Calculated properties

At the DFT-r2SCAN level, Sr2Cu4SnGe3 (P-4m2) shows a lattice constant a of 4.282 angstrom and a c-axis lattice parameter of 10.50 angstrom.
According to DFT-PBEsol, a neutral Ru vacancy in RuPtGa2 (P4/mmm) (32-atom cell) has a DOS within ~0.4 eV of EF of 0.292 states/eV per atom.
Experiment gives Li3TaO4 (C2/c) a volume of 9.39 Å³/atom (diffraction). According to DFT-HSE06, lithium orthotantalate (Li3TaO4) (I-43m, cubic) has a V/N of 9.3 Å3/atom.
At the DFT-HSE06 level, the (10-11) surface plane of Co2Y3 (P-3m1, trigonal) (9.8-Å-thick slab) shows a DOS within ~0.2 eV of EF of 0.510 states/eV per atom.
At the DFT-r2SCAN level, the (010) surface of CoPTe (Pca21) (5.8 Å film) shows an ionisation energy of 5.11 eV.
At the DFT-r2SCAN level, a neutral Se interstitial in Sc6PtSe2 (P-62m) (27-atom cell) shows a largest host-atom relaxation distance of 0.575 angstrom.
At the vdW-DF2 level, a neutral Zr vacancy (VZr) in Ti2ZrN3 (I4/mmm, tetragonal) (supercell size: 30 atoms) shows a DOS within ~0.4 eV of EF of 0.367 states/eV per atom.
At the GFN1-xTB (tight binding) level, In4NPAs2 (Pmm2, orthorhombic) shows an incompressibility of 56 GPa.
At the DFT (LDA) level, an I-on-Te substitution (ITe) (4-fold site) in InK6Te4Cl (P63mc, hexagonal) (1 in every 8 substituted) (remark: doubtful: the moment doesn't fit the electron count, so bands are partly filled on this k-mesh) shows a net spin magnetic moment per cell of 0.503 μB and a maximum local spin moment of 0.078 μB.
At the SG4 level, Cu3AsS2Se2 (Fmm2, orthorhombic) shows a DOS within ~0.4 eV of EF of 0.330 states/eV per atom.
According to DFT-r2SCAN, Sc4SbTeSe2 (P2/m, monoclinic) has a Debye temperature ΘD from the average sound velocity of 336.0 K.
At the DFT-HSE06 level, Ga2In3N5 (R3m, rhombohedral) (remark: doubtful: it includes the strain energy of another functional's geometry) shows a formation energy from the elements of -0.09 eV atom⁻¹.
According to PBEsol+D3(BJ)-ATM, a Se-on-P substitution (SeP) in Pt2YSrP2 (P-3m1, trigonal) (1 in every 8 substituted) has a DOS within ~0.4 eV of EF of 0.294 states/eV per atom.
In the lab, CdCa2As2 (Cmc21) shows a volume of 25.44 Å³/atom (296 K, diffraction). According to DFT-PBEsol, CdCa2As2 (Cmc21, orthorhombic) has a V/N of 24.6 Å3/atom.
According to HLE16, Al2Ga2TeSeS2 (Cm) (remark: doubtful) has an effective mass of electrons of 0.39 m_0.
According to LAK, GaBaGe (P63/mmc, hexagonal) has a DOS within ~0.4 eV of EF of 0.412 states/eV per atom.